Calculated properties

hexagonal Ga2S3, (11-20) biaxial strain, ε_∥ = +2%, ε_⊥ = 0; DFT (r2SCAN); E(ε) − E(0) 5.472 meV atom⁻¹; average in-plane stress (tensile positive) 1.911 GPa
CCa2N2O in R-3m, #166; HSE06+BSE; E_b (lowest direct exciton) 1.057 eV; photon energy of the first optically allowed exciton resonance 4.454 eV; refractive index n at 589 nm with electron-hole interaction 1.919
rock-salt CaTe, +4.5% biaxial strain parallel to (110); DFT-PBEsol; E(ε) − E(0) 28.98 meV atom⁻¹; average in-plane stress (tensile positive) 3.129 GPa
Si2Ta3Ti in Fmm2, #42, +1% biaxial strain parallel to (001); PET-OMat-S (machine-learned potential); E(ε) − E(0) 3.452 meV atom⁻¹; average in-plane stress (tensile positive) 3.420 GPa
ThO2 in Fm-3m, -2.25% uniaxial strain along [111]; DFT (r2SCAN); wavenumber of the lowest-lying optical phonon at the Brillouin zone centre (negative if imaginary) 271.4 1/cm; lattice thermal conductivity at 300 K, averaged over x, y and z 16.81 W/m·K; lattice thermal conductivity perpendicular to the c axis at 300 K 16.16 W/m·K; c-axis κ_lat at 300 K 18.13 W/m·K; Tr(κ_L)/3 at 300 K with zero isotopic mass variance 16.83 W/m·K [experiment: unstrained ThO2 (Fm-3m): thermal conductivity 14 W/(m K) (300 K), thermal conductivity 13 W/(m K) (300 K, density 9110 kg/m3), thermal conductivity 0.126 W/(cm K) (ceramic, 303 K, sintered, density 9.525 g/cm3, not porosity-corrected)]
Ni2PdPtV2 in Pmm2, #25; WC; average DOS within approximately ±0.2 eV of the Fermi level 0.836 states/eV per atom
O8Sc4Sn in C2/m, #12, same cell size and shape as Ga4SnO8; hybrid DFT (HSE06); computed band gap 5.87 eV
AsHSr in P21/m, #11; hybrid DFT (HSE06); average volume per atom 22.4 Å³ per atom
S2Sn in R-3m, #166, +3% axial strain in the [1-100] direction; optB88-vdW; computed band gap 1.12 eV [experiment: unstrained S2Sn (2H, P-3m1): band gap 2.2 eV (indirect)]
Al3GaN4 in Cm, #8, -0.5% biaxial strain parallel to (001); PET-OMAD-S (machine-learned potential); E(ε) − E(0) 0.605 meV atom⁻¹; average in-plane stress (tensile positive) -1.831 GPa
AgLu3O6 in P2/m, #10; hybrid DFT (HSE06); m_e* 0.88 m_e
SSr3Te2 in P-3m1, #164; DFT-PBEsol; ΔH_f -1.87 eV/atom
Al3PtZr2 in P3m1, #156; DFT-PBEsol; average DOS within approximately ±0.2 eV of the Fermi level 0.668 states/eV per atom
Ba3CaS4 in Cmmm, #65; DFT (r2SCAN); hole effective mass m_h* harmonically averaged over directions 0.596 m_e; ω_max(Γ) of the simulation cell 253.8 1/cm
ClLiORb2 in P4/mmm, #123; PET-MAD-S 1.6 (machine-learned potential); C44 9.96 GPa; Hill-averaged Poisson ratio 0.269; v_L (polycrystal) 3.961 km s⁻¹; transverse acoustic velocity v_T in polycrystalline form 2.227 km s⁻¹; Debye temperature from elastic wave velocities 256.4 K
AuCaNiSi2 in I-4m2, #119; HSE12s; K_0 109 GPa
SSeSn in Pmn21, #31; r²SCAN+D3(BJ); wavenumber of the lowest-lying optical phonon at the Brillouin zone centre (negative if imaginary) 23.20 1/cm
AlGa3S6 in P1; hybrid DFT (HSE06); wavenumber of the lowest-lying optical phonon at the Brillouin zone centre (negative if imaginary) 77.66 1/cm
Mg2SnTe4Tl2 in C2/m, #12; PET-OMAD-S (machine-learned potential); ΔH_f -0.49 eV/atom
Au7Cu in Fm-3m, #225; PET-OMat-S (machine-learned potential); K_0 131 GPa
BrGa2ITe2 in Cm, #8; r²SCAN+D3(BJ); wavenumber of the lowest-lying optical phonon at the Brillouin zone centre (negative if imaginary) 33.44 1/cm
Ca2LaNbO6 in R3, #146; MACE-MPA-0 (machine-learned potential); average volume per atom 14.8 Å³ per atom
SnSe in Fmm2, at 3 GPa; rev-vdW-DF2; average volume per atom 26.6 Å³ per atom [experiment: SnSe (Fm-3m) at ambient pressure: volume 27.27 Å³/atom (diffraction)]
Se8Si2TaY in I-4m2, #119; hybrid DFT (HSE06); computed band gap 0.99 eV
S7SeSn4 in R3m, #160; DFT-PBEsol; ΔH_f -0.43 eV/atom
Ir2MoTi3 in Cmmm, #65; DFT-PBEsol; wavenumber of the lowest-lying optical phonon at the Brillouin zone centre (negative if imaginary) 112.2 1/cm; electron-phonon coupling strength λ 0.291; electron MFP at 300 K 11.41 nm
AlGaN2 in I-42d, #122; DD-RSH-CAM; computed minimum vertical band gap 4.791 eV
Ta2W2O11 in R-3m; rVV10; ΔH_f -2.63 eV/atom
As3In6NP2 in P3m1, #156, -1% biaxial strain parallel to (0001); DFT-PBEsol; average volume per atom 24.7 Å³ per atom
AgHf5 in P4/mmm, #123; DFT (LDA) (remark: without LO-TO splitting); top zone-centre optical mode 159 1/cm
CsGaS2-mC16 in C2/c, #15; DFT-PBEsol; total (electronic + ionic) dielectric constant 8.9
Ag7Al in Fm-3m, #225; vdW-DF3-opt1; ΔH_f -0.04 eV/atom